Calculated properties

formula	space group	case	method	remark	theoretical smallest direct gap [eV]	lab value
ordered GaTe0.5Se0.5	P-6m2	-	DFT (LDA)	doubtful: the gap is so narrow that the bands may be crossed or inverted	0.135	GaTe0.5Se0.5 (alloy, monoclinic, C2/m): band gap 1.8 eV (nanostructure, photoluminescence)
CuAgCl2	P-4m2	under an applied pressure of 2 GPa	DFT (PBEsol)	-	0.305	-
WSTe	-	sheet	DFT (r2SCAN)	-	1.807	-
ordered MgGe0.5Si0.5N2	Pc	+1.5% uniaxial deformation along [001]	DFT (PBE)	-	3.392	-
ordered Sc0.4In0.2Al0.4N	C2/m	biaxial ε_∥ = -0.5%, (010) plane	DFT (PBEsol)	-	1.946	-
cubic Rb2Se	-	under an applied pressure of 1 GPa	HSE06@PBE	-	3.137	-
Hg2SO4	P2/c	-2% biaxial strain in the (001) plane	PBE0@PBE	-	4.771	-
CaSnO3	Pm-3m	on the lattice of CaTiO3	GW (G₀W₀@PBEsol)	-	6.862	-